First-principles data

SnIrNb (P-62m) by r²SCAN → E_f -0.26 eV/atom
VKF6 (R-3m) by r²SCAN → V/N 14.2 Å3/atom
C_B(0,-1) C_B(0,0) C_B(2,1) C_N(0,-1) C_N(0,1) C_N(1,0) defect in hBN under (+1, +1)% strain by r2SCAN Berry phase and orbital centroids → excited-to-ground-state difference in static dipole moment (Δμ) 20.2 D
Ra3SiO (Pnma) by r2SCAN+rVV10 → computed smallest direct gap 0.55 eV
GdHoAl6 (P-6m2) by r²SCAN (remark: 4f moments left out) → magnetization M 0.00 μB/atom
4H-SiC, doped with 10^19.55 cm⁻³ Al, grown at 1700 °C with anion share 1 by HSE06 with charged-cell correction → acceptor level above the valence band maximum 0.213 eV
TlCsF2(001) surface (P2_1/m) by r2SCAN+rVV10 → surface energy per unit area 0.22 J m⁻²
ZrO2: monoclinic ZrO2 with 1 Nb added, and 2 O and 1 Zr removed, in charge state +2, structure 09d497 by r²SCAN → E_rel (start = 0) -0.64 eV
K2PdAs2 (Cmcm), interstitial H by the study of a defect (r2SCAN, against HSE06's band edges) → ΔE_f of the defect at midgap under optimal growth conditions for its formation 1.44 eV
ordered AlTe0.5Se0.5(0001) surface (P-3m1) by r2SCAN+rVV10 → semi-local DFT ionization potential (IP) 4.89 eV, semilocal EA 3.79 eV
Ca3PH2Br (P4/mmm) by r²SCAN → E_f -1.12 eV/atom
ordered Mg0.5Zn0.5O (P3_121) by r2SCAN+rVV10 → computed band gap 2.60 eV; vs observed: Mg0.5Zn0.5O (alloy): band gap 4.5 eV (film, metastable solid solution)
WSe2 doped to 10^18 atoms/cm³ with tantalum and to 10^19.1 atoms/cm³ with fluorine (grown at 600 °C, anion share 0.7) by VASP (PBEsol with hybrid band edges) → log₁₀ of the hole density in cm⁻³ 18.42, supersaturation in energy terms 1.32 eV
orthorhombic PbCl2(100) surface by r2SCAN+rVV10 → semilocal EA 3.06 eV, semi-local DFT ionization potential (IP) 6.47 eV
CuAl2-type FeGe2 by r²SCAN → maximum on-site magnetic moment 2.08 Bohr magnetons, net magnetization 0.00 T, absolute spin polarisation at the Fermi level 0.0 %, magnetic energy difference ΔE = E_other − E_FM (lowest-energy other order) -68 meV per magnetic atom; vs observed: ordered moment 1 μB (for Fe, 4.2 K, approximate)
ErNa3Cl6 (P-3c1) by a learned potential, on a structure that the potential relaxed and DFT didn't → V_MLIP (MLIP-relaxed geometry, not DFT-relaxed) 25.22 Å3/atom, energy of formation ΔE_f from a machine-learned interatomic potential at the geometry optimized with that potential rather than DFT -2.323 eV/atom, MLIP energy above competing phases (MLIP-relaxed structure, no DFT relaxation) 7 meV atom⁻¹; vs observed: ErNa3Cl6 (P21/c): volume 25.21 Å³/atom (diffraction)
CoFeP (Pnma) by r²SCAN → E_f -0.43 eV/atom
Si: the Si(001) surface with 1 N, 1 O and 1 Si added, structure aa0050 by our DFT code (PBEsol) → E_rel (start = 0) -1.25 eV
NiLa2I (P6_3/mmc) by r2SCAN+rVV10 → V/N 30.8 Å3/atom
CsCl-type ThTe(110) surface by GGA-PBE → E_vac − E_F 2.72 eV
ZrCuKTe3 (Cmcm) by HSE → computed band gap 0.17 eV
H|Si1Ge1|H at −3% strain with 25×10¹² electrons per cm² by r²SCAN → gate voltage 3.38 V, capacitive equivalent thickness 1.60 nm
Ga8CoHf2 (P4/mmm) by BEEF-vdW → V/N 16.9 Å3/atom
CaLuIr2 (Fm-3m) by GGA-PBE → computed band gap 0.00 eV
Y6TeO12 (R-3) by r²SCAN → ρ_calc 5.49 g/cc, energy relative to competing phases -42 meV atom⁻¹, cohesive energy per atom 6.62 eV/atom
Bi2SrO6 (P-31m), neutral vacant O site (Va_O), O-rich growth conditions by r²SCAN → ΔE_f 1.90 eV
Pd4HgTb8Ba3O20 (I4/m) by r²SCAN → ρ_calc 8.74 g/cc, energy relative to competing phases 40 meV atom⁻¹
CsSiHS (P2_1/m) by HSE → computed smallest direct gap 1.93 eV
MnV (P4/nmm) by GGA-PBE → E_f -0.11 eV/atom
hcp Cd (P63/mmc), (0001) surface by r²SCAN → E_vac − E_F 3.91 eV; vs observed: Cd (hcp (A3), P63/mmc): work function 4.04 eV (photoelectric)
Ru2EuC2 (Fddd) by r²SCAN → maximum on-site magnetic moment 6.70 Bohr magnetons, net magnetization 1.16 T, absolute spin polarisation at the Fermi level 42 %, magnetic energy difference ΔE = E_other − E_FM (lowest-energy other order) 5 meV per magnetic atom
Si, doped with 10^17.25 cm⁻³ Ga, grown at 1200 °C by our DFT code (r2SCAN) (remark: an upper limit) → common logarithm of the compensating charge per cubic centimetre 12